Within PBEsol, BaSrZnMoO6 in F-43m is found to have a magnetic moment per atom of 0.00 μB/atom. Within HSE06, Cu3VTe4 in P-43m is found to have an atomic volume of 26.7 Å3/atom. LuWC2 in R-3m was studied in r2SCAN, where its TD-DFT optical penetration depth δ_p at λ = 30.4 nm equals 10.2 nm, its TD-DFT optical penetration depth δ_p at λ = 58.4 nm equals 7.1 nm, its TDDFT reflectance at 30.4 nm equals 1.98 % and its TDDFT reflectance at 58.4 nm equals 23.6 %. hexagonal perovskite BaNiO3 was studied in r2SCAN+U+rVV10, without spin-orbit coupling, at 300 K, where its conduction-band density of states effective mass equals 6.52 m_0 and its hole density-of-states effective mass equals 7.86 m_0. Within r2SCAN, YCu3Te3 in R-3 is found to have a crystal density of 6.58 g cm⁻³, a ΔE vs. competing phases of 45 meV atom⁻¹ and an atomisation energy per atom of 3.84 eV per atom. Experimentally, YCu3Te3 (trigonal, P-3) has a density of 6.4 g/cm³ (pycnometric). Within derived from AMSET without the carriers' screening of phonons (r2SCAN's bands fitted to HSE06's, with spin-orbit coupling), and from the phonons' Boltzmann equation (r2SCAN), In2S3 in P3_112 (temperature: 300) is found to have a peak n-type ZT at 300 K with the calculated lattice thermal conductivity of 0.10. A (3 1 0)-oriented surface of TaRu3C in Pm-3m was studied in r2SCAN+rVV10, where its γ_surf equals 2.47 J/m². ordered ZnZr0.5Ti0.5N2 in Pc was studied in r2SCAN, where its atomic volume equals 11.5 Å3/atom. TlSe-type In0.5Ga0.5Se was studied in HSE06, where its theoretical minimum vertical gap between the valence and conduction bands equals 0.30 eV and its theoretical SOC-corrected band gap equals 0.20 eV. Within r2SCAN+U, Rb2V2WTeO12 in C2 is found to have a formation energy per atom of -2.10 eV per atom. A (1 0 0)-oriented surface of Ti3O4F in Cmcm was studied in PBEsol, where its γ_surf equals 0.70 J/m². Sr2WO5 in P2_12_12_1 was studied in r2SCAN+U, where its bulk modulus B_0 equals 95 GPa. ordered In0.2Ga0.8S in Pnnm was studied in r2SCAN+rVV10, where its magnetic moment per atom equals 0.00 μB/atom. La6Ni6P17 in I-43m was studied in r2SCAN, with independent particles, where its k (film, λ = 248 nm) equals 2.26 and its film RI at 248 nm equals 2.47. Within r2SCAN, ilmenite AgSbO3 is found to have an electronic contribution to the dielectric constant of 4.44, a lowest zone-center optical phonon frequency of 73 cm-1 and a highest zone-centre vibrational frequency including the LO shift of 648 cm-1. Within r2SCAN, Mg2GaSbN4 in Pc (temperature: 300) is found to have a maximum directional lattice thermal conductivity at 300 K from the Boltzmann transport equation with r2SCAN of 55.31 W/(m·K), a Tr(κ_L)/3 of the isotopically pure material at 300 K (BTE, r2SCAN functional) of 53.46 W/(m·K), a four-phonon contribution to the total scattering rate of heat-carrying phonons at 300 K (BTE, r2SCAN) of 2.3 %, a phonon mean-free-path at a normalised accumulated thermal conductivity of 0.5 at 300 K (Peierls–Boltzmann equation, r²SCAN) of 344.0 nm, a κ_ph,a (300 K, r2SCAN BTE) of 55.29 W/(m·K) and a component of the lattice thermal conductivity tensor along b at 300 K (DFT-r2SCAN, BTE) of 50.90 W/(m·K). Within r2SCAN, Cs2Hg2CdTe3S in C2/m is found to have a magnetic moment per atom of 0.00 μB/atom. Cu2O in Fd-3m was studied in r2SCAN+U, where its atomic volume equals 24.9 Å3/atom. When Cu2O (Pn-3m) is measured, the volume is 12.97 Å³/atom (diffraction). Within r2SCAN, a (1 1 1)-oriented surface of ordered Hf0.5Ti0.5Pt2Zn in P4/mmm is found to have a workfunction of 4.30 eV. Within r2SCAN, Mn3FePd6 in Cm is found to have a modulus of rigidity (G) of 63 GPa and a Young's modulus (Y) of 166 GPa. Within r2SCAN, Cs3YBiSb in Pmmm is found to have an atomic volume of 53.6 Å3/atom. Within DD-RSH-CAM, BeAl2SiN4 in Pc is found to have a theoretical band gap of 7.39 eV. Within r2SCAN, Sc2MgZrB4N2 in R-3m is found to have a bulk modulus B_0 of 188 GPa. Within HSE06, double half-Heusler Ti2Ni2InSb is found to have a highest Γ-point phonon frequency without LO–TO splitting (HSE06) of 274 cm-1. Within r2SCAN, RbNaMgCl4 in P21/c is found to have a crystal density of 2.56 g cm⁻³, a ΔE vs. competing phases of 31 meV atom⁻¹ and an atomisation energy per atom of 3.41 eV per atom. PtSnO4 in Pmn2_1 was studied in r2SCAN, where its magnetic moment per atom equals 0.00 μB/atom. A (0001)-oriented surface of CsCu3O2 in P-3m1 was studied in r2SCAN+U, where its IP equals 2.59 eV. Ag2CdGeTe4 in I-42m was studied in HSE06+D3, where its theoretical minimum vertical gap between the valence and conduction bands equals 0.67 eV, its theoretical SOC-corrected band gap equals 0.42 eV, its crystal density equals 6.18 g cm⁻³ and its ΔE vs. competing phases equals 34 meV atom⁻¹. Within r2SCAN, CoPtSi in Pnma is found to have a maximum on-site magnetic moment of 0.77 μ_B, a net magnetization of 0.22 T, an absolute spin polarisation at the Fermi level of 44 % and an energy advantage of parallel spin alignment over the best alternative arrangement of 9 meV per magnetic atom. ordered Mg0.5Hg0.5Sb in P2_1/c was studied in r2SCAN+rVV10, where its formation energy per atom equals -0.13 eV per atom. Within r2SCAN, Na5Ba2Te2 in P4/nmm is found to have a modulus of rigidity (G) of 7 GPa and a Young's modulus (Y) of 17 GPa. Within r2SCAN, TaNbN2 in P-6 is found to have a crystal density of 11.00 g cm⁻³, a ΔE vs. competing phases of -1 meV atom⁻¹, an atomisation energy per atom of 7.32 eV per atom and a Fermi-level density of states of 0.11 per eV per atom.